## B1 NaBr, [001] axis strained uniaxially by -1%
GW (G₀W₀@LDA) results
computed minimum direct band gap: 6.560 eV
lab value: unstrained NaBr (rock-salt, Fm-3m): band gap = 7.5 eV (approximate)

## AlB2N2P (I-4m2), +2.4% equibiaxial strain in (001)
GW (G₀W₀@PBE) results
computed minimum direct band gap: 2.295 eV

## NaLi2Sb (Fm-3m), at 7.5 GPa
r2SCAN0 results
computed minimum direct band gap: 4.153 eV

## SnSiO4 (Cmmm)
PBE0@PBE results
computed minimum direct band gap: 4.782 eV

## cubic perovskite TaKO3, under 6 GPa pressure
GW (G₀W₀@PBE) results
computed minimum direct band gap: 4.044 eV
lab value: TaKO3 (Pm-3m) at ambient pressure: smallest direct gap = 4.15 eV (295 K, spectroscopic ellipsometry)

## AlGa3P4 (I-42m)
GLLB-SC results
computed minimum direct band gap: 2.662 eV

## AlInP2 (P3m1)
mBJ results
computed minimum direct band gap: 2.385 eV
lab value: In0.5Al0.5P (zincblende random alloy, F-43m): smallest direct gap = 2.6 eV (film, low-temperature optical absorption)

## InScLaN3 (I4mm)
PBEsol results
computed minimum direct band gap: 0.290 eV

## ZnKAs (P-6m2)
HSE06@PBE results
computed minimum direct band gap: 1.215 eV

## c-BN, [110] axis strained uniaxially by +1.2%
non-SCC DFTB (tight binding) results
computed minimum direct band gap: 8.647 eV
lab value: BN (hexagonal (layered), P63/mmc): smallest direct gap = 6.42 eV (film, 300 K, photocurrent excitation spectroscopy)

## ZnMgO2 (R3m)
r2SCAN results
computed minimum direct band gap: 2.209 eV
lab value: ZnMgO2 (alloy, P63mc): band gap = 4.5 eV (film)

## AlGa3Sb4 (R3m)
LDA results
computed minimum direct band gap: 0.226 eV

## rock-salt MgO
LAK results
computed minimum direct band gap: 5.945 eV
lab value: band gap = 7.5 eV (rocksalt, direct)

## GaInN2 (R3m), [0001] axis strained uniaxially by -0.5%
HSE06 results
computed minimum direct band gap: 1.328 eV
lab value: In0.5Ga0.5N (alloy, wurtzite, P63mc): band gap = 1.75 eV (film, 295 K, optical absorption)

## AlGaN2 (R3m)
mBJ results
computed minimum direct band gap: 3.738 eV

## AlBNP (P3m1), at 8 GPa
HSE06 results
computed minimum direct band gap: 2.462 eV

## zinc-blende InP (F-43m), +1.5% biaxial strain in the (001) plane
PBEsol results
computed minimum direct band gap: 0.399 eV
lab value: unstrained InP (zincblende, F-43m): band gap = 1.34 eV (300 K, direct)

## TlYTe2 (R-3m)
PBE0@PBE results
computed minimum direct band gap: 2.531 eV

## ZnTe (F-43m), under 1.5 GPa pressure
PBE0@PBE results
computed minimum direct band gap: 3.069 eV
lab value: ZnTe (F-43m) at ambient pressure: band gap = 2.3 eV (bulk)

## 2H-SiC, under 1.5 GPa pressure
GFN1-xTB (tight binding) results
computed minimum direct band gap: 4.228 eV
lab value: SiC (cubic, F-43m) at ambient pressure: smallest direct gap = 6.0 eV (300 K)

## antifluorite Na2S (Fm-3m), -2% equibiaxial strain in (001)
GW (G₀W₀@PBEsol) results
computed minimum direct band gap: 4.309 eV

## NaCl-type MgSe, [110]–[001] shear strain: +3.6%
GW (G₀W₀@PBE) results
computed minimum direct band gap: 3.683 eV
lab value: unstrained MgSe (zincblende, F-43m): band gap = 4.0 eV

## TiSiC2 (P-4m2), on the lattice of GeSiC2
r2SCAN results
computed minimum direct band gap: 0.944 eV

## MgHgSe2 (R3m)
mBJ results
computed minimum direct band gap: 1.173 eV

## TiPbO3 (P4mm), +1.5% equibiaxial strain in (001)
r2SCAN0 results
computed minimum direct band gap: 4.227 eV

## Al3NP2 (P3m1), on the lattice of Ga3NP2
PBEsol results
remark: doubtful: the gap is so narrow that the bands may be crossed or inverted
computed minimum direct band gap: 0.081 eV

## SbCuS2 (P3m1)
GW (G₀W₀@PBEsol) results
computed minimum direct band gap: 0.380 eV
lab value: SbCuS2 (Pnma): smallest direct gap = 1.6 eV (300 K, optical absorption)

## zinc-blende AlP, -1.6% equibiaxial strain in (110)
HSE06@PBE results
computed minimum direct band gap: 4.181 eV
lab value: unstrained AlP (zincblende, F-43m): smallest direct gap = 3.62 eV (298 K)

## rocksaline MoMgN2, under 4 GPa pressure
WC results
computed minimum direct band gap: 1.653 eV

## Al2GaP3 (I-4m2)
MS2 results
computed minimum direct band gap: 2.290 eV

## SiO2 (Cc), under 9 GPa pressure
GW (G₀W₀@PBE) results
computed minimum direct band gap: 9.215 eV
lab value: SiO2 (P42/mnm) at ambient pressure: optical gap = 8.75 eV (single crystal, 290 K, optical absorption threshold)

## antifluorite Li2Se (Fm-3m), under 4 GPa pressure
HSEsol results
computed minimum direct band gap: 4.764 eV